According to r²SCAN, ordered In0.5Al0.25Ga0.25S (#5) (remark: doubtful: this method may have relaxed the cell to another structure than the given one) has a volume of 27 Å³/atom.

At the MACE-MPA-0 (machine-learned potential) level, GaPOSeS2 (#1) shows a volume of 23 Å³/atom.

According to PBEsol+D3(BJ), ordered CuBr0.5I0.5 (#101) has a volume of 23 Å³/atom.

According to rVV10, gamma-nitrogen (N) (remark: doubtful: two programs disagree under rVV10) has a volume of 20 Å³/atom.

According to HSE, magnesium sesquicarbide (#12) has a volume of 11 Å³/atom.

According to PET-OMat-S (machine-learned potential), Cs2ZnSiTe4 (I-42m) has a volume of 39 Å³/atom.

According to r²SCAN+rVV10, Sc2NbPt6Ni3 (#12) has a volume of 14 Å³/atom.

According to DFT-LDA, MoPtAl2 (P4/mmm) has a volume of 14 Å³/atom.

According to DFT-LDA, aluminium vanadate (#216) (-2% biaxial strain in the (001) plane) has a volume of 20 Å³/atom.

At the PBEsol+D3(BJ) level, K2AlH5 (#123) shows a volume of 14 Å³/atom.

According to GGA-PBEsol, NiCuGa2 (#119) has a volume of 12 Å³/atom.

According to GGA-PBEsol, NbPd2 (#71) (at 6 GPa) has a volume of 15 Å³/atom.

According to GGA-PBEsol, BaMgAu (#129) has a volume of 29 Å³/atom.

At the DFT-LDA level, Cs4Br2IClF4 (#38) shows a volume of 28 Å³/atom.

According to r²SCAN, nitinol (#62) has a volume of 13 Å³/atom. Experiment gives TiNi (P21/m) a volume of 13.68 Å³/atom (diffraction).

At the GGA-PBEsol level, ordered HgGe0.5Si0.5As2 (#82) (-1% uniaxial strain along [001]) shows a volume of 24 Å³/atom.

According to TM, scandium antimonide (#194) has a volume of 31 Å³/atom. When ScSb (Fm-3m) is measured, the volume is 25.05 Å³/atom (diffraction).

At the CHGNet 0.3.0 (machine-learned potential) level, magnesium cyanamide (#166) (-1% uniaxial strain along [0001]) shows a volume of 11 Å³/atom.

According to PET-OMAD-S+D3(BJ) (machine-learned potential), Sb2Se2Te (#8) has a volume of 26 Å³/atom. In the lab, Sb2Se2Te (R3m) shows a volume of 28.79 Å³/atom (diffraction).

At the BEEF-vdW level, TaIr2Ga (P4/mmm) shows a volume of 15 Å³/atom.

According to HSE, MgCdZnSe3 (R3m) has a volume of 26 Å³/atom.

According to r²SCAN, Mg2Pb3S3Se2 (#166) (-2% biaxial strain in the (10-10) plane) has a volume of 24 Å³/atom.

At the MACE-MPA-0 (machine-learned potential) level, LiTa2NbO8 (#5) shows a volume of 12 Å³/atom.

At the r²SCAN+D4 level, GaAl3N3As (#6) (+1.6% uniaxial strain along [100]) shows a volume of 13 Å³/atom.